According to DD-RSH-CAM, Ge-site Zn in cristobalite-like germanium(IV) selenide (I4̄2d, No. 122) (25% Zn) has a calculated widest band gap in the vicinity of the Fermi level of 1.702 eV and a calculated energy gap between occupied and unoccupied states of 1.702 eV. Measurements on undoped GeSe2 (amorphous, glass) find an optical gap of 2.24 eV (approximate).
At the HSEsol level, InGeI₃ (Cmcm, No. 63) shows a calculated widest band gap in the vicinity of the Fermi level of 2.236 eV and a calculated energy gap between occupied and unoccupied states of 2.236 eV.
At the HSE06 level, a neutral O vacancy defect (site 2 of 8) in ZrTiGe₂O₈ (Cm, No. 8) (36-atom cell) shows a calculated widest band gap in the vicinity of the Fermi level of 3.122 eV and a calculated energy gap between occupied and unoccupied states of 3.122 eV.
At the HISS level, O-site S (site 3 of 3) in double perovskite Sr₂YSbO₆ (1 in 24) shows a calculated widest band gap in the vicinity of the Fermi level of 6.108 eV and a calculated energy gap between occupied and unoccupied states of 6.108 eV.
At the DD-PBE0 level, a neutral Sb vacancy defect in NaBa₃SbO₆ (R3̄c, No. 167) (44-atom cell) shows a calculated widest band gap in the vicinity of the Fermi level of 2.181 eV, a calculated energy gap between occupied and unoccupied states of 2.105 eV, a net spin magnetisation per cell of 5 Bohr magnetons and a largest local spin magnetic moment μ_spin of 0.794 Bohr magnetons.
According to B3LYP, RbCu₂Br₃ (Cmcm, No. 63) has a calculated widest band gap in the vicinity of the Fermi level of 3.470 eV and a calculated energy gap between occupied and unoccupied states of 3.470 eV.
At the HSE06+D3(BJ) level, Mo-site Sc (site 1 of 2) in ordered W₀.₅Mo₀.₅S₂ (Cm, No. 8) (1 in 6) (remark: doubtful: the moment doesn't fit the electron count, so bands are partly filled on this k-mesh) shows a calculated widest band gap in the vicinity of the Fermi level of 0.241 eV, a calculated energy gap between occupied and unoccupied states of 0.000 eV, a net spin magnetisation per cell of 0.548 Bohr magnetons and a largest local spin magnetic moment μ_spin of 0.154 Bohr magnetons. In experiments on undoped W0.5Mo0.5S2 (alloy, P63/mmc), the band gap is 1.4 eV (photoluminescence at ambient conditions).
According to r2SCAN, a neutral S interstitial in CdZn5S5Se (Cm) (36-atom cell) has a calculated widest band gap in the vicinity of the Fermi level of 1.899 eV and a calculated energy gap between occupied and unoccupied states of 1.899 eV.
At the HSE12s level, C-site Ge in zinc carbodiimide (C2, No. 5) (1 in 8) shows a calculated widest band gap in the vicinity of the Fermi level of 3.902 eV and a calculated energy gap between occupied and unoccupied states of 3.902 eV. When undoped ZnCN2 (I-42d) is measured, the band gap is 4.32 eV (indirect gap).
According to HSE06+D3(BJ), P-site Pb (next to 3 P) in P₂Se (P2₁/m, No. 11) (1 in 16) has a calculated widest band gap in the vicinity of the Fermi level of 0.432 eV and a calculated energy gap between occupied and unoccupied states of 0.000 eV.
At the HSE06 level, Cu-site Ni (site 1 of 2) in enargite (Cu₃AsS₄) (1 in 12) shows a calculated widest band gap in the vicinity of the Fermi level of 0.783 eV and a calculated energy gap between occupied and unoccupied states of 0.000 eV. Measurements on undoped Cu3AsS4 (Pmn21) find a band gap of 1.36 eV.
At the HSE06 level, Na-site Cd in Na₂AgP (Cmcm, No. 63) (1 in 16) shows a calculated widest band gap in the vicinity of the Fermi level of 0.448 eV and a calculated energy gap between occupied and unoccupied states of 0.000 eV.
At the LAK level, a neutral As vacancy defect (next to 4 Al) in InAl₃P₂As₂ (Amm2, No. 38) (32-atom cell) shows a calculated widest band gap in the vicinity of the Fermi level of 0.385 eV and a calculated energy gap between occupied and unoccupied states of 0.223 eV.
At the HSE06 level, a neutral Hg-on-S antisite (site 1 of 2) in HgZn5S4Te2 (R3) (24-atom cell) shows a calculated widest band gap in the vicinity of the Fermi level of 1.335 eV and a calculated energy gap between occupied and unoccupied states of 1.335 eV.
At the optB88-vdW level, a neutral N vacancy (site 2 of 3) in CsNiC3N3S3 (P21/c) (44-atom cell) (remark: doubtful) shows a calculated widest band gap in the vicinity of the Fermi level of 0.287 eV.
At the DD-RSH-CAM level, Si-site Se in lutetium orthosilicate (P2₁/c, No. 14) (1 in 4) shows a calculated widest band gap in the vicinity of the Fermi level of 6.333 eV and a calculated energy gap between occupied and unoccupied states of 6.333 eV. In experiments on undoped Lu2SiO5 (C2/c), the optical gap is 6.6 eV (8 K).
At the PBEsol+D3 level, beryllium telluride (P4₂/mnm, No. 136) shows a calculated widest band gap in the vicinity of the Fermi level of 1.914 eV and a calculated energy gap between occupied and unoccupied states of 1.914 eV. When BeTe (zinc blende, F-43m) is measured, the band gap is 2.8 eV (300 K, indirect, optical reflection).
At the LDA level, In substituting for Ge in Cu2GeS3 (Cmc21) (1 in 6) shows a calculated widest band gap in the vicinity of the Fermi level of 0.252 eV and a calculated energy gap between occupied and unoccupied states of 0.000 eV. In the lab, undoped Cu2GeS3 (Cc) shows a band gap of 1.59 eV (exciton photoluminescence).
According to PBEsol, Cl-site Te in table salt (Immm, No. 71) (under +0.75% of biaxial strain in the (110) plane, 1 in 16) has a calculated widest band gap in the vicinity of the Fermi level of 3.042 eV and a calculated energy gap between occupied and unoccupied states of 0.172 eV. In experiments on undoped NaCl (NaCl structure, Fm-3m), the band gap is 8.5 eV (approximate value).
At the r2SCAN level, a neutral In vacancy defect in ScIn₂N₃ (Immm, No. 71) (30-atom cell) shows a calculated widest band gap in the vicinity of the Fermi level of 1.188 eV and a calculated energy gap between occupied and unoccupied states of 0.000 eV.
According to HSE06, O-site S in Sr₂CoNbO₆ (Fm3̄m, No. 225) (1 in 24) has a calculated widest band gap in the vicinity of the Fermi level of 2.753 eV and a calculated energy gap between occupied and unoccupied states of 2.753 eV.
At the MN15-L level, Hg-site W in alpha-mercuric sulfide (1 in 12) (remark: doubtful) shows a calculated widest band gap in the vicinity of the Fermi level of 0.374 eV. Measurements on undoped HgS (α (cinnabar, hexagonal), P3121) find a band gap of 2.0 eV.
According to r2SCAN+rVV10, Pb substituting for Ga in NaIn2GaF6 (Fm-3m) (1 in 4) has a calculated widest band gap in the vicinity of the Fermi level of 2.654 eV and a calculated energy gap between occupied and unoccupied states of 0.000 eV.
At the HISS level, a neutral Se vacancy in K2HgSnSe4 (I-42m) (32-atom cell) shows a calculated widest band gap in the vicinity of the Fermi level of 2.322 eV and a calculated energy gap between occupied and unoccupied states of 2.322 eV. When undoped K2HgSnSe4 (tetragonal) is measured, the band gap is 2.01 eV.
According to HSE06, S-site Si (site 2 of 2) in scandium sesquisulfide (Fddd, No. 70) (1 in 24) has a calculated widest band gap in the vicinity of the Fermi level of 0.974 eV, a calculated energy gap between occupied and unoccupied states of 0.974 eV, a net spin magnetisation per cell of 2 Bohr magnetons and a largest local spin magnetic moment μ_spin of 0.777 Bohr magnetons. Experiment gives undoped Sc2S3 (Fddd) a band gap of 2.8 eV.
At the PBEsol level, B-site Be in Eu₃B₂O₆ (R3̄c, No. 167) (1 in 8) shows a calculated widest band gap in the vicinity of the Fermi level of 0.477 eV and a calculated energy gap between occupied and unoccupied states of 0.000 eV.
At the PBEsol level, Br-site Se (next to 2 Be) in CsBeBr₃ (Cmc2₁, No. 36) (1 in 18) shows a calculated widest band gap in the vicinity of the Fermi level of 3.329 eV and a calculated energy gap between occupied and unoccupied states of 0.810 eV.
According to HSE06, Y₂CrMnO₆ (P2₁/c, No. 14) (remark: not the ground state) has a calculated widest band gap in the vicinity of the Fermi level of 2.286 eV, a calculated energy gap between occupied and unoccupied states of 2.286 eV and a largest local spin magnetic moment μ_spin of 3.465 Bohr magnetons.
At the HISS level, Mg15BeC32 (Immm) shows a calculated widest band gap in the vicinity of the Fermi level of 4.261 eV and a calculated energy gap between occupied and unoccupied states of 4.261 eV.
At the rVV10 level, S-site Si (site 1 of 8) in AsS₂ (P2₁, No. 4) (1 in 16) shows a calculated widest band gap in the vicinity of the Fermi level of 0.557 eV and a calculated energy gap between occupied and unoccupied states of 0.557 eV.
At the WC level, Co substituting for B in BN (F-43m) (12.5% Co) shows a calculated widest band gap in the vicinity of the Fermi level of 1.950 eV and a calculated energy gap between occupied and unoccupied states of 0.000 eV. Experiment gives undoped BN (cubic, F-43m) a band gap of 6.4 eV.
At the HSE06+D3(BJ) level, Th-site Y in ThOI₂ (R3m, No. 160) (1 in 7) (remark: doubtful: the k-mesh, or the interpolation on it, may be too coarse) shows a calculated widest band gap in the vicinity of the Fermi level of 2.306 eV.